Simulation summary

ferroelectric LN (space group R3c, no. 161), electron carriers / PBEsol on HSE06 bands + spin-orbit coupling (remark: Along at least one direction, the mobility isn't converged; The power factor isn't converged with the carriers' mesh of wavevectors) / band-edge effective density of states at room temperature: 27 ×10¹⁹ per cm³ / model-predicted Seebeck coefficient α at a doping level of 1e18 cm⁻³ and T = 300 K: -650 μV K⁻¹ / modelled peak thermoelectric power factor at room temperature: 10 μW/(cm K²) / high-frequency dielectric constant: 4.60 / total dielectric constant (electronic + ionic): 33.4 / maximum phonon energy: 110 meV
Mg2CdSeS2 (space group Cmc21) / r²SCAN and r²SCAN+rVV10 / static k value: 7
KSbO3-type Bi3Ru3O11 / DFT (r2SCAN) / mean atomic volume: 12 Å³ per atom [expt.: volume 11.84 Å³/atom (diffraction)]
InMo3Se3 (space group P63/m) / DFT (r2SCAN) / In RMS displacement per axis at 298 K: 0.242 Å / Mo RMS displacement per axis at 298 K: 0.082 Å / Se RMS displacement per axis at 298 K: 0.105 Å
KCdAs (space group P4/nmm) / r²SCAN and r²SCAN+rVV10 / high-frequency dielectric constant: 8.46 / ε_ion: 7.17 / optical refractive index: 2.91 / birefringence Δn: 0.672 / sub-bandgap reflectance: 0.238 / electronic part of the polarisability (α_el): 13.8 Å³ per formula unit
rhombohedral MgAl2Se4 (space group R-3m, no. 166), electron carriers / r²SCAN + spin-orbit coupling / absolute Seebeck coefficient S(T = 900 K) at doping level N = 1e+18 cm⁻³: -572 μV K⁻¹ / absolute Seebeck coefficient S(T = 900 K) at doping level N = 1e+19 cm⁻³: -385 μV K⁻¹ / absolute Seebeck coefficient S(T = 900 K) at doping level N = 1e+20 cm⁻³: -248 μV K⁻¹ / absolute Seebeck coefficient S(T = 900 K) at doping level N = 1e+21 cm⁻³: -132 μV K⁻¹
rhombohedral Y3ScS6 (space group R-3, no. 148) / DFT (r2SCAN) / vibrational contribution to the free energy at 50 K: 37 meV per atom / vibrational contribution to the free energy at 100 K: 35 meV per atom / vibrational contribution to the free energy at 200 K: 19 meV per atom / vibrational contribution to the free energy at 298 K: -7 meV per atom / vibrational contribution to the free energy at 600 K: -127 meV per atom / vibrational contribution to the free energy at 1000 K: -346 meV per atom
orthorhombic BaY2NiO5 (space group Immm, no. 71) / r²SCAN+U / Ba RMS displacement per axis at 0 K: 0.039 Å / Y RMS displacement per axis at 0 K: 0.034 Å / Ni RMS displacement per axis at 0 K: 0.040 Å / O RMS displacement per axis at 0 K: 0.060 Å